Calculations on hexagonal Ta₂InC (P6₃/mmc, No. 194) with GGA-PBE yield a crystal density of 12.88 g cm⁻³, an average nearest-neighbour interatomic distance of 2.400 Å, a cell parameter a of 3.169 Å, a length of lattice vector c of 14.49 Å and a Ta-site bond length averaged over the 3 nearest neighbours of 2.187 Å.

With GGA-PBEsol, we obtain for Zr2Nb3N5 (R-3m) (at 20 GPa) an average volume per atom of 10.4 Å3/atom.

With GGA-PBE, we obtain for cubic Pb₂ZrTiO₆ (PZT 50/50) (Fm3̄m, No. 225) (remark: doubtful: the cell is unstable against strain in DFT) a polycrystalline longitudinal sound velocity of 5.128 km s⁻¹, a speed of sound (shear waves, polycrystal) of 2.060 km s⁻¹ and a Θ_D (elastic) of 291.6 K.

Calculations on rhombohedral CrRu₃Si₄ (R3, No. 146) with GGA-PBEsol yield an average volume per atom of 12.6 Å3/atom.

Calculations on rhombohedral Zn₃InAlO₆ (R3m, No. 160) (biaxially strained by -1% in the (0001) plane) with GGA-PBE yield a cell parameter a of 3.262 Å, a length of lattice vector c of 42.24 Å, a crystal density of 5.554 g cm⁻³, an average nearest-neighbour interatomic distance of 1.975 Å, a shortest bond length from O to its first coordination sphere of 1.883 Å and a longest O bond length in the first coordination shell of 2.197 Å.

With GGA-PBEsol, we obtain for orthorhombic TiTaCu₆ (Pmm2, No. 25) a density of states N(E) averaged over approximately E_F ± 0.2 eV of 0.478 states/eV per atom.

With r²SCAN, we obtain for a 2D sheet of Sn₂VSe₆ (strained +0.75% along both in-plane axes) a density of states N(E) averaged over approximately E_F ± 0.2 eV of 0.380 states/eV per atom, a spin polarization ratio near the Fermi energy of 72.40 % and a highest spin moment of any atom of 1.347 μB.

Calculations on orthorhombic Ta₂W₃MoN₆ (Amm2, No. 38) ([010] axis strained uniaxially by +1.5%) with GGA-PBE yield a density of states N(E) averaged over approximately E_F ± 0.4 eV of 0.462 states/eV per atom, an energy relative to the unstrained structure of 3.836 meV per atom and an applied uniaxial stress (σ > 0 for tension) of 7.814 GPa.

Calculations on rhombohedral PbSi₄C₅ (R3m, No. 160) with PET-OMat-S (machine-learned potential) yield a formation energy of 0.25 eV per atom.

In the lab, GeTe (Fm-3m) shows a volume of 26.81 Å³/atom (diffraction). Calculations on GeTe (P63/mmc) with rVV10 yield an average volume per atom of 28.9 Å3/atom.

With MACE-MPA-0 (machine-learned potential), we obtain for orthorhombic Nb₇MoN₈ (Pmm2, No. 25) a bulk modulus B of 296 GPa.

With GGA-PBEsol, we obtain for CoNbO2S2 (Pm) (at 8 GPa) an average volume per atom of 12.5 Å3/atom.

With r²SCAN, we obtain for hexagonal La₂HfN₂O₂ (P6̄m2, No. 187) a CBM effective mass of 0.96 mₑ.

Calculations on monoclinic Al₆N₅P (Cm, No. 8) (biaxially strained by -2% in the (001) plane) with HSE06@PBE yield a calculated bandgap of 1.31 eV.

With GGA-PBEsol, we obtain for tetragonal Zn₃SeTe₂ (I4̄m2, No. 119) a crystal density of 5.633 g cm⁻³, an average nearest-neighbour interatomic distance of 2.548 Å, a cell parameter a of 4.208 Å, a length of lattice vector c of 17.66 Å and a Zn-site bond length averaged over the 4 nearest neighbours of 2.569 Å.

With PBE+D3(BJ), we obtain for trigonal TiSnS₂Se₂ (P3m1, No. 156) (under biaxial strain of -3% in the (0001) plane, other dimensions fixed) an average nearest-neighbour interatomic distance of 2.519 Å, a shortest bond length from S to its first coordination sphere of 2.412 Å and a longest S bond length in the first coordination shell of 2.538 Å.